Calculated properties

When SnNi (#11) (in the CuSn lattice) is calculated with HSE06, the calculated band gap is 0.00 eV. We ran mBEEF on ZnBeTe2 (#160) ((0001) plane strained biaxially by +2.4%, remaining dimensions unchanged) and found that its calculated band gap is 2.29 eV. When ZrTiRu2N4 (Pmmm) is calculated with PBEsol, the volume is 10.1 Å³ per atom. We ran rVV10 on Ti2Nb2SeS (Imma) and found that its density of states within about 0.4 eV of the Fermi level is 0.670 states/eV per atom, its shear modulus (Hill average) is 42.50 GPa, its Young's modulus (Hill average) is 105.5 GPa, its highest zone-centre vibration of the computed cell is 312.0 cm⁻¹, its energy of mixing from TiNbSe and TiNbS in the P4/nmm structure is 3.899 meV/atom and its Poisson's ratio (Hill average) is 0.242. We ran PBEsol on La4Ba3Se9 (#146) and found that its energy of formation is -1.95 eV per atom. When LuY2LaO6 (#156) is calculated with PBEsol (remark: without LO-TO splitting), the top optical phonon is 547 cm⁻¹. We ran PBEsol on NbW2HfSi4 (#25) and found that its volume is 15.4 Å³ per atom. We ran sX-LDA on Al3CuAgNiZr3 (#174) and found that its calculated band gap is 0.00 eV. When MgCaAsI (#166) is calculated with rVV10, the mean electron mass is 0.43 electron masses. We ran r2SCAN0 on CsCl-type CsI (#221) (under 0.5 GPa) and found that its calculated smallest direct gap is 6.080 eV. Experimentally, CsI (Pm-3m) at ambient pressure has a band gap of 6.2 eV. When rhombohedral AlLaO3 (+2% uniaxial deformation along [11-20]) is calculated with PBEsol, the calculated band gap is 3.65 eV. When unstrained AlLaO3 (R-3c) is measured, the band gap is 5.6 eV (single crystal, optical measurement). When GaRbBr3 (#12) is calculated with HSE06, the calculated smallest direct gap is 4.116 eV. We ran PBEsol on MgAgSr2 (#38) and found that its bulk modulus is 24 GPa. We ran SevenNet-0 (machine-learned potential) on Hf2NSe (#194) and found that its bulk modulus is 172 GPa. When Ag2ZnSiS2Se2 (Fmm2) is calculated with PBEsol, the hole mass (harmonic mean over directions) is 0.631 m_e, the shear modulus (Hill average) is 20.17 GPa, the Young's modulus (Hill average) is 54.98 GPa, the Poisson's ratio (Hill average) is 0.363 and the longitudinal speed of sound in a polycrystal is 4.302 km/s. We ran SCAN+rVV10 on TaS (I41md) and found that its density of states within about 0.2 eV of the Fermi level is 0.444 states/eV per atom and its mean Fermi velocity is 5.571 10⁵ m/s. When Zn3CdO4 (#115) (-1% uniaxial deformation along [001]) is calculated with PBEsol, the lowest optical phonon at the zone centre (negative if imaginary) is 63.85 cm⁻¹. When SnSiGe2 (#160) ((0001)-plane biaxial strain: +3%) is calculated with rev-vdW-DF2, the density of states within about 0.2 eV of the Fermi level is 0.080 states/eV per atom, the energy relative to the unstrained cell is 17.51 meV/atom and the mean in-plane stress, positive in tension is 3.457 GPa. When GaInSb2 (#160) is calculated with r2SCAN, the volume is 32.0 Å³ per atom. We ran HSE06+D3(BJ) on skippenite (Bi2Se2Te) (+2.4% shear deformation between [1-100] and [11-20]) and found that its calculated smallest direct gap is 0.994 eV, its energy relative to the unstrained cell is 1.704 meV/atom and its shear stress is 0.787 GPa. Measurements on unstrained Bi2Se2Te (alloy, R-3m) find a band gap of 0.25 eV (ARPES at 10-80 K). We ran optB88-vdW on Al2InAsPSb (#5) (remark: doubtful: it includes the strain energy of another functional's geometry) and found that its energy of formation is -0.36 eV per atom. When MgCa2S3 (#164) is calculated with PET-OMAD-S (machine-learned potential), the bulk modulus is 64 GPa. We ran PBEsol on GaAl3Mn4Ge4 (#107) (remark: without LO-TO splitting) and found that its top optical phonon is 349 cm⁻¹. We ran r2SCAN on CuIrBa2 (#38) and found that its shear modulus (Hill average) is 11.61 GPa, its Young's modulus (Hill average) is 31.26 GPa, its Poisson's ratio (Hill average) is 0.346, its longitudinal speed of sound in a polycrystal is 2.582 km/s, its transverse speed of sound in a polycrystal is 1.252 km/s and its elastic Debye temperature is 135.2 K. We ran optB88-vdW on SrPtCuZn (R3m) and found that its volume is 21.9 Å³ per atom. We ran r2SCAN on A15 Fe (remark: without LO-TO splitting) and found that its top optical phonon is 385 cm⁻¹. We ran SCAN+rVV10 on Cu2PdCoN (#123) ((001) plane strained biaxially by -4.5%, remaining dimensions unchanged) and found that its net moment is 0.33 μB per atom. We ran PBEsol+DMFT on Al3Cu2Mn (#65) and found that its largest lasting moment of a d shell in the paramagnet is 1.673 μB and its largest instantaneous moment of a d shell is 2.411 μB. When PbGeO4 (#113) is calculated with r2SCAN+rVV10, the volume is 11.4 Å³ per atom. When orthorhombic-I HfO2 is calculated with r2SCAN, the energy of formation is -3.79 eV per atom. Experimentally, HfO2 (phase not stated) has a formation enthalpy of -1094 kJ/mol. We ran PBEsol on GdKTe2 (#166) (+0.8% uniaxial deformation along [0001]) and found that its lowest optical phonon at the zone centre (negative if imaginary) is 86.68 cm⁻¹. We ran MACE-MPA-0 (machine-learned potential) on HgBe3STe3 (Amm2) and found that its volume is 23.7 Å³ per atom.